How well do first-principles methods describe smirnite (Bi2O2(TeO3))?

Static dielectric constant: calculated: DFT (r2SCAN) 31.7; PBE0 27.9; r²SCAN+rVV10 31.3; r²SCANh 28.7; r²SCAN+D4 30.8; r²SCAN and r²SCAN+rVV10 31.3 | experiment: 62 (single crystal, along a, 295 K, AC dielectric measurement); 70 (single crystal, along b, 295 K, AC dielectric measurement)
Density: calculated: HSE06+D3 8.13 g/cm³; PBE0 7.65 g/cm³; DFT (r2SCAN) 7.75 g/cm³; r²SCAN+D4 7.9 g/cm³; r²SCAN+rVV10 7.97 g/cm³; hybrid DFT (HSE06) 7.63 g/cm³; HSEsol 8.04 g/cm³; r²SCANh 7.79 g/cm³ | experiment: 7.78 g/cm³ (smirnite, specific gravity)
Band gap: calculated: HSEsol 3.22 eV; HSE06 with spin-orbit coupling 3.06 eV; HSE06+D3 3.16 eV; GW (G0W0@r²SCAN) 3.60 eV; hybrid DFT (HSE06) 3.22 eV; r²SCAN+rVV10 2.48 eV; QSGW 4.50 eV; an optimally tuned hybrid with spin-orbit coupling 3.41 eV; r²SCAN+D4 2.59 eV; DFT (r2SCAN) 2.72 eV; r²SCANh 3.39 eV; DD-r²SCANH with spin-orbit coupling 3.63 eV; PBE0 4.28 eV; G0W0 with spin-orbit coupling 3.53 eV | experiment: 3.21 eV
Volume: calculated: r²SCAN+rVV10 16.3 Å³/atom; HSEsol 16.14 Å³/atom; PBE0 16.96 Å³/atom; r²SCAN+D4 16.44 Å³/atom; r²SCANh 16.67 Å³/atom; DFT (r2SCAN) 16.75 Å³/atom; hybrid DFT (HSE06) 17.02 Å³/atom; HSE06+D3 15.98 Å³/atom | experiment: 16.48 Å³/atom (diffraction)